First-principles data

With r²SCAN, we obtain for tetragonal neodymium tungsten nitride (Nd3W2N6) (I4/mmm, no. 139) a formation enthalpy of -1.25 eV/atom.
Calculations on trigonal intermetallic V2ReOs2Al (P-3m1, no. 164) with r²SCAN yield a formation enthalpy of -0.52 eV/atom.
With r²SCAN+U, we obtain for monoclinic cobalt chromium fluoride (CoCrF5) (C2/c, no. 15) a formation enthalpy of -2.70 eV/atom.
Calculations on tetragonal intermetallic PmAg5Zn (P4_2/mmc, no. 131) with GGA-PBEsol yield a formation enthalpy of -0.18 eV/atom.
Calculations on tetragonal intermetallic Mn2Ni2AuSn2 (P-4m2, no. 115) with r²SCAN yield a formation enthalpy of -0.18 eV/atom.
With r²SCAN+rVV10, we obtain for antiperovskite Lu3InN (Pm-3m) a formation enthalpy of -1.19 eV/atom.
With r²SCAN, we obtain for orthorhombic strontium copper oxide (Sr2Cu3O5) (Cmmm, no. 65) a formation enthalpy of -1.70 eV/atom.
Calculations on cubic intermetallic UNi2 (Fd-3m, no. 227) with r²SCAN yield a formation enthalpy of -0.21 eV/atom. Experiment gives UNi2 (P63/mmc) a formation enthalpy of -113.7 kJ/mol, or -0.3927 eV/atom (295 K, solution calorimetry in liquid aluminium).
Calculations on tetragonal Pb2InBr3Cl2 (I4cm, no. 108) with r²SCAN+rVV10 yield a formation enthalpy of -1.11 eV/atom.
Calculations on monoclinic RuTeSe (P2/m, no. 10) with r²SCAN yield a formation enthalpy of -0.38 eV/atom.
Calculations on ScMn8Ge4 (P6/mmm) with r²SCAN yield a formation enthalpy of -0.14 eV/atom.
Calculations on tetragonal molybdenum chromium silicide (MoCr2Si6) (I4/mmm, no. 139) with r²SCAN yield a formation enthalpy of -0.32 eV/atom.
Calculations on ThSiO4 (I41/a) with PBE0 yield a formation enthalpy of -3.46 eV/atom. In experiments on ThSiO4 (I41/amd), the formation enthalpy is -2144 kJ/mol (powder, 298 K, oxide melt solution calorimetry).
With GGA-PBE, we obtain for orthorhombic intermetallic TbAuZn (Pnma, no. 62) a formation enthalpy of -0.69 eV/atom.
Calculations on monoclinic lithium magnesium osmium oxide (Li3MgOsO5) (C2/c, no. 15) with r²SCAN yield a formation enthalpy of -2.01 eV/atom.
Calculations on beta-lead monoxide (Pbcm, no. 57) with HSE06+D3 yield a formation enthalpy of -1.04 eV/atom. Measurements on it find a formation enthalpy of -217.3 kJ/mol (massicot (yellow), 298.15 K).
With r²SCAN+rVV10, we obtain for monoclinic Sn2SiS4 (P2_1/c, no. 14) a formation enthalpy of -0.62 eV/atom.
Calculations on triclinic sodium magnesium niobium oxide (Na3MgNbO5) (P-1, no. 2) (ISPIN = 1) with r²SCAN yield a formation enthalpy of -2.51 eV/atom.
Calculations on ZnCo2O3 (Cmc21) with r²SCAN+U yield a formation enthalpy of -1.39 eV/atom.
Calculations on orthorhombic strontium calcium niobium oxide (SrCaNb2O6) (Pmc2_1, no. 26) with r²SCAN yield a formation enthalpy of -3.06 eV/atom.
Calculations on rhombohedral YGe2SbSe6 (R3, no. 146) with rev-vdW-DF2 yield a formation enthalpy of -0.65 eV/atom.
With r²SCAN, we obtain for orthorhombic chromium iron boride (Cr3FeB2) (F222, no. 22) a formation enthalpy of -0.19 eV/atom.
Calculations on rhombohedral barium copper rhenium oxide (Ba4Cu3ReO12) (R-3m, no. 166) with r²SCAN yield a formation enthalpy of -1.95 eV/atom.
Calculations on tetragonal lithium yttrium fluoride (P4/nbm, no. 125) with r²SCAN0 yield a formation enthalpy of -4.14 eV/atom.